DFT results

Calculations on N (space group R3̄c) (+1.2% shear strain between [1-100] and [11-20]) with evGW0@r2SCAN yield a computed E_gap of 14.20 eV. In experiments on N2 (Pa-3), the optical gap is 8.5 eV (film, 6 K, VUV absorption).
Calculations on PtAuAg₂ (space group R3̄m) (-2.4% uniaxial strain along [0001]) with GGA-PBEsol (remark: doubtful) yield a strain energy of 5.459 meV per atom.